First-principles data

[DFT (PBEsol)] ordered Mg0.25Cd0.75Se0.75Te0.25 (space group P3m1): average volume per atom = 29 A^3/atom
[HSE06 hybrid DFT] ZrGeO4 (space group I4_1/a), +4.5% (001) biaxial strain, out-of-plane dimension fixed: computed bandgap energy = 5.0 eV
[r²SCAN+D3(BJ)] ordered Sc0.2In0.6Al0.2N (space group R3m), +2% [1-100] uniaxial strain: average volume per atom = 14 A^3/atom
[DFT (PBEsol)] CsKTiF6 (space group P312), lattice fixed to that of CsKZrF6: static dielectric constant = 8
[BEEF-vdW] La5Cu (space group P4/mmm): DOS within ~0.4 eV of E_F = 1.597 states/eV per atom
[MACE-MPA-0 (machine-learned potential)] Ti4AlO2S (space group P-6m2) (remark: doubtful: it relaxed to a cell whose proportions differ from the given one's by over 8%; without LO-TO splitting): highest-frequency Γ mode without LO–TO splitting = 361 cm⁻¹
[HSE06 hybrid DFT] Al2ScPd3 (space group P4/mmm): DOS within ~0.2 eV of E_F = 0.375 states/eV per atom
[DFT (PBEsol)] CdIrF6 (space group R-3): formation energy per atom = -1.7 eV per atom
[r2SCAN meta-GGA] CsLiGeF6 (space group P312), on the lattice of RbLiGeF6: mean nearest-neighbour distance = 1.936 angstrom, ⟨d⟩ from the Cs site to its 6 NNs = 2.816 angstrom
[PBE0] CdZn6S7 (space group R3m), [11-20], [0001] shear strain component = +5.4%: computed bandgap energy = 3.4 eV
[rev-vdW-DF2] Ag3TaSSe3 (space group R3m): Debye temperature from elastic constants = 138.2 K
[rSCAN] Ru, -3% [11-20] uniaxial strain: DOS within ~0.2 eV of E_F = 0.765 states/eV per atom, Fermi velocity averaged over the Fermi surface = 6.851 10⁵ m/s
[MACE-MPA-0+D3(BJ) (machine-learned potential)] RbCl3 (space group R-3m): formation energy per atom = -1.2 eV per atom
[HSE06+D3(BJ)] AgGaP2S6 (space group C2): average volume per atom = 20 A^3/atom
[HSE06 hybrid DFT] Ba3OSe2 (space group P-3m1): formation energy per atom = -2.3 eV per atom
[GW (G₀W₀@PBEsol)] CsGeF3 (space group R3c): computed E_g (direct) = 7.024 eV
[HSE06 hybrid DFT] MnGeN2 (space group P6_3/mmc): total magnetic moment per atom = 0.8 Bohr magnetons per atom
[r2SCAN meta-GGA] ordered Cd0.25Zn0.75O (space group Pmm2): formation energy per atom = -1.5 eV per atom
[HSE06 hybrid DFT] cotunnite HfO2 (space group Pnma): average volume per atom = 10 A^3/atom [observed: HfO2 (P21/c): volume 11.53 Å³/atom (diffraction)]
[r²SCAN+SOC] TaPt4 (space group I4/m): DOS within ~0.4 eV of E_F = 0.877 states/eV per atom
[HSE06 hybrid DFT] Ac2SeSBr2 (space group P-4m2), +1.5% biaxial strain parallel to (001): computed bandgap energy = 3.9 eV
[PET-OMat-S (machine-learned potential)] SrCa5S6 (space group C2/m): average volume per atom = 24 A^3/atom
[OFR2] Mo6B3C (space group Amm2), -1% biaxial strain in the (001) plane: DOS within ~0.2 eV of E_F = 0.517 states/eV per atom, total energy per atom referenced to zero strain = 2.994 meV/atom, ⟨σ_∥⟩ (tension positive) = -4.209 GPa
[mBEEF] MgZr3 (space group Pm-3m): average volume per atom = 22 A^3/atom